Computed values

r²SCAN+D3(BJ) predicts that C$_{22}$H$_{8}$NiO$_{6}$S$_{12}$ (P2$_{1}$/c, #14) (at p = 1.5 GPa) (remark: doubtful: the result may have an error that comes from the set-up or the analysis) has an electron effective mass of 2.25 m_e.
MS2 predicts that a 2D sheet of Ga4TeSeS2 (uniaxial ε = -0.75% along the shortest lattice translation) (remark: doubtful) has an electron effective mass of 0.35 m_e.
HSE06+D3(BJ) gives C5As4 (R3c) an electron effective mass of 1.66 m_e.
TASK gives sulfur (S) (Cmcm, #63) (at p = 4.5 GPa) an electron effective mass of 0.53 m_e.
DFT (LDA) gives bismuth oxyselenide (Bi$_{2}$O$_{2}$Se) (I4/mmm, #139) (under +2.25% shear between [001] and [100]) an electron effective mass of 0.17 m_e. When unstrained Bi2O2Se (tetragonal anti-ThCr2Si2 type, I4/mmm) is measured, the electron mass is 0.17 m_e (single crystal, in the basal plane, Shubnikov-de Haas).
DFT (PBEsol) gives Sc3Y2Ga2N7 (R3m) (at 12 GPa) (remark: doubtful: the gap is so narrow that the bands may be inverted) an electron effective mass of 0.31 m_e.
hybrid DFT (HSE06) predicts that Cu$_{2}$SiSe$_{3}$ (Cc, #9) (biaxially strained by -2.4% in the (010) plane, cell otherwise fixed) has an electron effective mass of 0.17 m_e.
DFT (r2SCAN) gives MgHgZn$_{2}$TeSe$_{3}$ (Cm, #8) (biaxially strained by +3% in the (001) plane, cell otherwise fixed) an electron effective mass of 0.11 m_e.